{"compound": "YAlN₂", "space_group": "#33", "system": "(010) surface, 3.5 Å thick film", "method": "sX-LDA", "ionization potential [eV]": 4.2}
{"compound": "stannite Cu₂CdSiTe₄", "method": "DFT-r2SCAN", "lattice constant a [Å]": 6.176, "lattice constant c [Å]": 11.78, "lab value": "a = 6.101 Å (tetragonal)"}
{"compound": "Ga₆Se₅S", "space_group": "#8", "system": "two-dimensional (2D) nanosheet, thickness of 2 layers", "method": "DFT (LDA)", "remark": "doubtful", "ionization potential [eV]": 5.8}
{"compound": "Ru2CoNi", "space_group": "Pmmm", "method": "DFT-r2SCAN", "net magnetic moment [μB per atom]": 0.6}
{"compound": "CoAlGe", "space_group": "P4/nmm", "system": "(100) surface, 5.8 Å film", "method": "SOGGA", "work function [eV]": 4.8}
{"compound": "La₂Y₃", "space_group": "#166", "method": "HSE12", "density of states within about 0.2 eV of the Fermi level [states/eV per atom]": 0.905}
{"compound": "CaTlTeI", "space_group": "#160", "method": "rVV10", "formation energy [eV per atom]": -1.3}
{"compound": "rutile SnO2", "space_group": "P42/mnm", "method": "DFT-r2SCAN", "onset of strong absorption (10 per μm) [eV]": 4.039, "reflectance at 589 nm [%]": 11.96, "refractive index at 589 nm": 2.057, "extinction coefficient at 589 nm": 0.002, "refractive index at 193 nm": 2.338, "lab value": "refractive index 2 (rutile, approximate)"}
{"compound": "PtNi₂Cu₃", "space_group": "#187", "method": "DFT-r2SCAN", "volume [Å³ per atom]": 12}
{"compound": "Cd4MgS3Se2", "space_group": "Cm", "method": "DFT-HSE06", "density [g/cm³]": 4.595, "mean distance to the nearest neighbour [Å]": 2.533, "lattice constant a [Å]": 13.94, "lattice constant b [Å]": 4.209, "lattice constant c [Å]": 10.30, "β of the conventional cell [°]": 119.5}
{"compound": "ordered Hf₀.₅Ti₀.₅Se₁.₅Te₀.₅", "space_group": "#6", "method": "r2SCAN+D3(BJ)", "density of states within about 0.4 eV of the Fermi level [states/eV per atom]": 0.260}
{"compound": "BaCdS2", "space_group": "Pnma", "method": "HISS", "computed band gap [eV]": 3.2}
{"compound": "ordered Hf₂NiAs₀.₇₅P₀.₂₅", "space_group": "#8", "method": "MACE-MPA-0 (machine-learned potential)", "transverse speed of sound in a polycrystal [km/s]": 2.425, "elastic Debye temperature [K]": 314.2}
{"compound": "LaCu₂", "space_group": "#141", "method": "DFT-PBEsol", "volume [Å³ per atom]": 20, "lab value": "LaCu2 (P6/mmm): volume 20.81 Å³/atom (diffraction)"}
{"compound": "PdNi₅Te₆Se₂", "space_group": "#160", "method": "DFT-r2SCAN", "volume [Å³ per atom]": 21}
{"compound": "La₂HfO₅", "space_group": "#15", "method": "DFT-HSE06", "lattice constant a [Å]": 11.73, "lattice constant b [Å]": 5.611, "lattice constant c [Å]": 7.868}
{"compound": "Sc₃PdAg₂", "space_group": "#123", "system": "neutral palladium-on-scandium antisite (Pd_Sc) (14-fold site), 24-site supercell", "method": "DFT-HSE06", "density of states within about 0.4 eV of the Fermi level [states/eV per atom]": 0.563}
{"compound": "ordered Zn₀.₅Hg₀.₅Te₀.₁₂₅S₀.₁₂₅Se₀.₇₅", "space_group": "#6", "method": "r2SCAN+D3(BJ)+SOC", "remark": "doubtful: it includes the strain energy of another functional's geometry", "formation energy [eV per atom]": -0.5}
{"compound": "LaAuSn", "space_group": "#186", "system": "(112̄0) surface, 7.1 Å thick film", "method": "HSE03", "computed band gap [eV]": 0.0}
{"compound": "Li₂TeI₆", "space_group": "#148", "system": "two-dimensional (2D) nanosheet, 1 layer thick", "method": "r2SCAN+D3(BJ)", "electron affinity [eV]": 4.3}
{"compound": "purple plague (AuAl2)", "space_group": "Fm-3m", "system": "Mg substituting for Al, 1 in 32", "method": "DFT-r2SCAN", "remark": "doubtful", "substitution energy [eV]": 0.1}
{"compound": "AgCu5Zn4", "space_group": "P4/mmm", "system": "(101) surface, 8.6 Å film", "method": "DFT-r2SCAN", "work function [eV]": 4.2}
{"compound": "ordered MoS₀.₅Se₀.₅Te", "space_group": "#1", "system": "antimony on the selenium site (Sb_Se), 1 of 6 replaced", "method": "r2SCAN+rVV10", "substitution energy [eV]": 2.0}
{"compound": "PdAl₂", "space_group": "#225", "system": "platinum on the palladium site (Pt_Pd), doped with 12.5% platinum", "method": "DFT-r2SCAN", "density of states within about 0.4 eV of the Fermi level [states/eV per atom]": 0.376}